Compound & Symmetry & System & Theory & Remark & Result & measured \\
\hline
chalcopyrite ZnSiAs2 & I-42d, tetragonal & under 1 GPa pressure & HSE & - & calculated electronic band gap 1.77 eV & ZnSiAs2 (I-42d) at ambient pressure: band gap 1.7 eV \\
CaGaH5 & P21, monoclinic & +2% equibiaxial strain in (001) & r²SCAN & - & volume per atom 10.8 A^3/atom & - \\
Ba2AlVO6 & Fm-3m & on the lattice of Sr2AlVO6 & AM05 & - & calculated electronic band gap 1.51 eV & - \\
MoRh & P-6m2, hexagonal & - & PET-OMAD-S (machine-learned potential) & - & B_0 226 GPa & - \\
HgSc2Se4 & P-42m, tetragonal & - & B1WC & - & volume per atom 28.3 A^3/atom & - \\
YSi2TaSe8 & I-4m2, tetragonal & - & r2SCAN+D3(BJ) & - & formation energy -0.74 eV/atom & - \\
KBe2BO3F2 & R32, rhombohedral & -0.75% equibiaxial strain in (10-10) & MN12-SX & - & calculated minimum direct band gap 7.738 eV & unstrained KBe2BO3F2 (R32): optical gap 9.7 eV (7 K, lowest) \\
In3Al3P5Bi & Cm, monoclinic & - & HISS & - & calculated electronic band gap 1.46 eV & - \\
monoclinic wolframite ScNbO4 & - & +1% equibiaxial strain in (001) & optB86b-vdW & - & calculated electronic band gap 3.53 eV & unstrained ScNbO4 (monoclinic wolframite-type, P2/c): band gap 4.8 eV (powder, UV-vis diffuse reflectance) \\
In2Al2NAs3 & Amm2 & - & PET-OMAD-S (machine-learned potential) & - & volume per atom 21.7 A^3/atom & - \\
InGa2AlAs4 & R3m, rhombohedral & - & HISS & - & calculated minimum direct band gap 1.409 eV & - \\
AgHg2GaSe2S2 & Cm & - & PET-MAD-S 1.6 (machine-learned potential) & - & volume per atom 25.6 A^3/atom & - \\
MoP2 & C2/m, monoclinic & - & r²SCAN & without LO-TO splitting & highest optical phonon frequency at Γ 467 cm⁻¹ & - \\
Mg2In2S3Te2 & P-3m1, trigonal & - & MACE-MPA-0+D3(BJ) (machine-learned potential) & - & Hill-averaged shear modulus G_H 16.12 GPa; isotropic Young's modulus in the Voigt–Reuss–Hill (VRH) scheme 41.72 GPa; C11 63.69 GPa; C12 27.67 GPa; C13 13.23 GPa; C33 68.28 GPa & - \\
SiC & Imm2, orthorhombic & -1.6% equibiaxial strain in (100) & GFN1-xTB (tight binding) & - & strain energy E_s 8.765 meV per atom; direction-averaged in-plane stress σ_ip (positive for tension) -7.703 GPa & - \\
Ta4NbW & C2/m, monoclinic & - & GGA-PBEsol & - & D(E) averaged from about 0.2 eV below to about 0.2 eV above E_F 1.120 states/eV per atom & - \\